Task: estimate the DFT-PBE result for Ba2SrTi3O9 (Pmm2) (+2% uniaxial strain along [010], other dimensions held).
Answer: lowest optical-branch frequency at the BZ center (negative for an imaginary mode) -208.0 cm⁻¹

Task: estimate the DFT-PBEsol result for BaPtP (P213) (on the lattice of BaPtAs).
Answer: avg. NN distance rNN 2.666 Å and P-site bond length averaged over the 3 nearest neighbours 2.416 Å

Experiment gives Fe0.625Ni0.375 (alloy) a saturation moment per atom of 1.914 μB (2 K, mean moment, mainly fcc).
Q: What does DFT-PBE give for Fe5Ni3 (Im-3m)?
A: The net magnetization is 1.95 μB/atom.

Q: What does DFT (LDA) give for a two-dimensional crystal of InScS3 (on the lattice of BiScS3)?
A: The ionisation energy is 6.90 eV.

Task: estimate the rVV10 result for Ge2Ga2Te5 (P-3m1) (+2.4% biaxial strain in the (0001) plane, other dimensions held) (remark: doubtful).
Answer: energy relative to the unstrained structure 9.375 meV/atom

Task: estimate the r2SCAN+rVV10 result for ordered Hf0.75Zr0.25O2 (Amm2).
Answer: configurational energy (I-42m ordering taken as zero) -0.097 meV/atom

Task: estimate the DFT-PBEsol result for ordered Ge1.5Si1.5N4 (Pm) (-0.75% uniaxial strain along [010]).
Answer: maximum first-shell bond length around silicon 1.764 Å and mean ε_trans 0.154 %

Task: estimate the DFT-PBE result for Fe2Co5Pt3 (P3m1) (remark: doubtful: it includes the strain energy of another functional's geometry).
Answer: ΔEf 0.10 eV per atom

Q: What does DFT-PBE give for vacancy-ordered double perovskite Cs2SnI6 (+1% biaxial strain in the (110) plane)?
A: The energy relative to the unstrained structure is 0.393 meV/atom and the mean in-plane normal stress in the tension-positive convention is 0.129 GPa.

Experimentally, SrRuO3 (Pnma) has a volume of 12.08 Å³/atom (diffraction).
Q: What does MACE-MPA-0 (machine-learned potential) give for tetragonal perovskite SrRuO3 (I4/mcm)?
A: The mean atomic volume is 12.5 Å³ per atom.

Q: What does GFN1-xTB (tight binding) give for Ga2AlAs3 (Imm2) (+0.8% uniaxial strain along [010])?
A: The mean atomic volume is 23.3 Å³ per atom.

Task: estimate the SevenNet-l3i5+D3(BJ) (machine-learned potential) result for CsNaO8I2 (R-3m).
Answer: mean atomic volume 18.6 Å³ per atom

Q: What does DFT-PBE give for ZrGeO4 (Cmmm)?
A: The calculated lowest direct band-gap energy E_dir is 1.446 eV.

When unstrained CuS (P63/mmc) is measured, the volume is 16.97 Å³/atom (diffraction).
Q: What does r2SCAN+D3(BJ) give for covellite CuS (P63/mmc) (+2.4% uniaxial strain along [0001])?
A: The mean atomic volume is 16.7 Å³ per atom.

Q: What does PET-OMAD-S (machine-learned potential) give for LiIn5Se8 (F-43m)?
A: The lowest optical-branch frequency at the BZ center (negative for an imaginary mode) is 33.95 cm⁻¹.

Task: estimate the DFT-PBE result for Ti2CSn MAX phase (P63/mmc).
Answer: DOS near EF (about ±0.2 eV) 0.453 states/eV per atom

Task: estimate the DFT-PBE result for ordered Ta1.5Nb0.5O5 (Pmm2) (+1.5% biaxial strain in the (001) plane, other dimensions held).
Answer: me* 0.61 m₀

Task: estimate the DFT (LDA) result for ordered Hf0.6Zr0.4N (R-3m).
Answer: mean atomic volume 11.3 Å³ per atom

Q: What does rVV10 give for ZrS3 (P21/m) (+1% biaxial strain in the (001) plane)?
A: The energy relative to the unstrained structure is 1.788 meV/atom and the mean in-plane normal stress in the tension-positive convention is 1.315 GPa.

Task: estimate the r2SCAN+rVV10 result for VOTe (Pmn21).
Answer: DOS near EF (about ±0.2 eV) 0.481 states/eV per atom, spin polarization near the Fermi level 52.51 % and maximum atom-resolved spin moment 1.959 μ_B

When Pt3Fe (Pm-3m) is measured, the ordered moment is 3.3 μB (Cu3Au type, for Fe, atomically ordered, neutron diffraction).
Task: estimate the DFT-r2SCAN result for L12 Pt3Fe (remark: not the ground state).
Answer: DOS near EF (about ±0.2 eV) 0.742 states/eV per atom, mean magnitude of the group velocity on the Fermi surface 4.232 10⁵ m/s, spin polarization near the Fermi level -23.69 % and maximum atom-resolved spin moment 3.529 μ_B

Task: estimate the MS2 result for ordered Sc0.5In0.5N (P4/mmm).
Answer: lowest optical-branch frequency at the BZ center (negative for an imaginary mode) 173.0 cm⁻¹

Q: What does DFT-PBE give for Bi2Se (P-3m1) (+2% biaxial strain in the (10-10) plane) (remark: doubtful)?
A: The DOS near EF (about ±0.4 eV) is 0.462 states/eV per atom and the energy relative to the unstrained structure is 3.497 meV/atom.

Q: What does DFT-PBEsol give for ordered Ge0.5Si0.5O2 (Cmmm) (+3% biaxial strain in the (001) plane)?
A: The calculated band gap is 2.70 eV.